We ran DFT (LDA) on hexagonal TaB2 (-0.5% uniaxial strain along [0001]) and found that its DOS within ~0.2 eV of EF is 0.326 states/eV per atom and its average band velocity magnitude at EF is 8.885 10⁵ m/s. We ran PBEsol+D3 on Ag3PS4 (Pmn2_1) (-1.2% uniaxial strain along [010]) and found that its hole effective mass (harmonic mean over directions) is 0.831 m_e. We ran hybrid DFT (HSE06) on Ti2RhCu3Al2 (P3m1) and found that its E_f is -0.43 eV atom⁻¹. We ran PET-OMat-S (machine-learned potential) on Cr4Mg (I4/m) (remark: without LO-TO splitting) and found that its highest phonon wavenumber at q = 0 (without LO–TO splitting) is 368 cm⁻¹. We ran hybrid DFT (HSE06) on Ni4PtCoMn4 (P4/m) (+1% biaxial strain in the (001) plane) (remark: not the ground state) and found that its DOS within ~0.2 eV of EF is 0.350 states/eV per atom, its spin polarization around the Fermi energy is -32.34 % and its highest spin magnetic moment among all atomic sites is 3.919 μB. We ran PBEsol+D3(BJ) on C30H15IN9 (P1) and found that its magnetic moment is 0.01 μ_B/atom. We ran DFT (LDA) on RuFeCa3Se8 (R3m) and found that its DOS within ~0.4 eV of EF is 0.597 states/eV per atom, its spin polarization around the Fermi energy is -3.22 % and its highest spin magnetic moment among all atomic sites is 2.844 μB. We ran SOGGA11-X on UO3 (P2_12_12_1) (+5.4% shear strain between [100] and [010]) and found that its computed direct band gap is 6.246 eV. In experiments on unstrained UO3 (P21), the band gap is 2.17 eV (experimental value quoted from Idriss). When Hg6S3Se2Te (R3m) is calculated with MACE-MPA-0 (machine-learned potential), the B0 is 41 GPa. When Cu2ZnSiTe4 (Fmm2) is calculated with PBE0, the optical transition energy (median) is 5.256 eV. When BiScS3 (P-1) (P-1 order with 75% unlike pairs) is calculated with WC (remark: doubtful: it includes the strain energy of another functional's geometry), the E_f is -1.18 eV atom⁻¹. We ran DFT-PBEsol on Fe2NiAl3 (P4/mmm) and found that its E_f is -0.49 eV atom⁻¹.